First-principles data

GeIn2S2Te2, isolated sheet; LDA (remark: doubtful); electron work function: 5.04 eV
AuScO2 (P6_3/mmc, No. 194), +3% biaxial strain in the (0001) plane, other dimensions held; PBEsol; me*: 0.64 m0
ReSTe (F-43m, No. 216); r²SCAN; mean atomic volume: 21.7 Å^3/atom; vs measured: volume 21.11 Å³/atom (296 K, diffraction)
CaSnZnO3 (P4mm, No. 99); LDA; mean atomic volume: 14.8 Å^3/atom
HgCoO2 (R3m, No. 160); LDA (remark: not the ground state); net magnetization: 0.11 μB per atom
aluminum antimonide (AlSb) (F-43m, No. 216); r²SCAN; ΔEf: -0.27 eV per atom; vs measured: formation enthalpy -50.4 kJ/mol (zincblende, 298.15 K)
HfZr2TiO8 (P2/m, No. 10), +1% biaxial strain in the (001) plane; r²SCAN; mean atomic volume: 12.3 Å^3/atom
PdCu2Sn (P-6m2, No. 187); r²SCAN; ΔEf: 0.09 eV per atom
Ti4CdSnC2 (P-6m2, No. 187), -1.2% biaxial strain in the (0001) plane; PBE; near-Fermi-level density of states (DOS, window half-width ≈ 0.2 eV): 0.394 states/eV per atom
lithium calcium silicate (Li2CaSiO4) (P3_121, No. 152), +1.2% uniaxial strain along [0001]; PBEsol; mean atomic volume: 10.7 Å^3/atom; vs measured: unstrained Li2CaSiO4 (I-42m): volume 10.33 Å³/atom (diffraction)
LaLuO3 (P3m1), -2.4% biaxial strain in the (0001) plane, other dimensions held; PBE (remark: doubtful); distance from lutetium to the closest atom in its first coordination shell: 2.156 angstrom
germanium telluride (GeTe) (Pnma, No. 62); rVV10; mean atomic volume: 29.1 Å^3/atom; vs measured: GeTe (Fm-3m): volume 27.27 Å³/atom (diffraction)